| crystal | space group | case | functional | result | measured |
|---|---|---|---|---|---|
| tetragonal TiAu2 | #139 | - | DFT (r2SCAN) | average volume per atom 16.9 Å^3/atom | volume 16.74 Å³/atom (diffraction) |
| monoclinic RhAl15Bi8As8 | #5 | - | r2SCAN+rVV10 | net magnetic moment μ 0.00 μB/atom | - |
| Mn2FeSn3 | Cmmm | (001) surface | RPBE | ΔE_O (RPBE) -0.50 eV; RPBE adsorption energy of CO -1.61 eV; O adsorption energy minus CO adsorption energy (RPBE) 1.12 eV | - |
| triclinic Ca16V15MoO48 | #2 | - | r2SCAN+U | average volume per atom 10.8 Å^3/atom | - |
| monoclinic UCo2Ge2 | #12 | - | DFT (r2SCAN) | volumetric mass density 10.60 g/cm3; ΔE vs. competing phases 64 meV per atom; E_coh 4.88 eV/atom; N(EF) 0.71 per eV per atom | - |
| tetragonal ordered BeTe0.75Se0.25 | #115 | - | DFT (r2SCAN) | volumetric mass density 4.87 g/cm3; ΔE vs. competing phases 28 meV per atom; E_coh 3.62 eV/atom | - |
| Cs2Cd3Te4 | Ibam | - | r2SCAN+rVV10 | bulk modulus B 20 GPa | - |
| MoNi2Rh | Pmm2 | - | DFT (r2SCAN) | average volume per atom 12.5 Å^3/atom | - |
| quadruple perovskite YCu3Fe4O12 | Im-3 | - | DFT (r2SCAN) | maximum local moment m_max 3.35 μB; magnetisation μ0M 0.85 T; unsigned degree of spin polarisation at EF 82 %; FM stabilisation energy against the most favourable competing order 16 meV per magnetic atom | - |
| Ni3ZnC | Pm-3m | (111) surface, no spin | DFT (r2SCAN) | surface energy 2.02 J/m^2 | - |
| trigonal Mg2Al2Se4S | #164 | - | DD-RSH-CAM with spin-orbit coupling | calculated VBM–CBM gap 2.88 eV | - |
| B2 ZrOs | - | (210) face | DFT (r2SCAN) | surface energy 2.77 J/m^2 | - |
| β-diniobium nitride | #162 | neutral N vacancy, under nitrogen-rich conditions | DFT (r2SCAN) | defect formation enthalpy ΔHf 3.67 eV | - |
| orthorhombic Li2SrI4 | #65 | - | r2SCAN+rVV10 | net magnetic moment μ 0.00 μB/atom | - |
| TiTaSi | Fddd | (101) surface | DFT (r2SCAN) | E_vac − EF 4.40 eV | - |
| tetragonal Ca2CoGe2O7 | #113 | (102) face | DFT (r2SCAN) | surface energy 0.96 J/m^2 | - |
| trigonal Ti2CF2 | #164 | - | DFT (r2SCAN) | volumetric mass density 4.22 g/cm3; E_coh 6.16 eV/atom; N(EF) 0.394 per eV per atom | - |
| rhombohedral La2MgHfO6 | #148 | - | hybrid DFT (HSE06) | enthalpy of formation -3.43 eV/atom | - |
| trigonal BaAg2SnS4 | #152 | (10-11) face | DFT (r2SCAN) | surface energy 0.46 J/m^2 | - |
| orthorhombic YW15C16 | #42 | - | DFT (r2SCAN) | enthalpy of formation -0.06 eV/atom | - |
| half-Heusler LaPdBi | - | - | hybrid DFT (HSE06) | calculated lowest direct bandgap 0.96 eV; calculated band gap in the presence of spin-orbit coupling 0.24 eV | band gap 0.05 eV (polycrystal, Arrhenius slope of high-temperature resistivity) |
| tolovkite (IrSbS) | P213 | - | a search for surface states (r2SCAN) | calculated energy depth to which empty surface states extend into the bandgap 0.62 eV; calculated energy by which filled surface states extend into the bandgap 0.46 eV; calculated combined extension of occupied and unoccupied surface states into the gap 1.08 eV | - |
| cubic ordered CdTe0.25Se0.75 | #215 | - | DD-r2SCANH with spin-orbit coupling | difference between the lowest direct and fundamental band gaps (E_dir − Eg) in DD-r2SCANH 0.00 eV | - |
| D8m Cr5Si3 | - | (112) face, spin-paired calculation | DFT (r2SCAN) | surface energy 2.64 J/m^2 | - |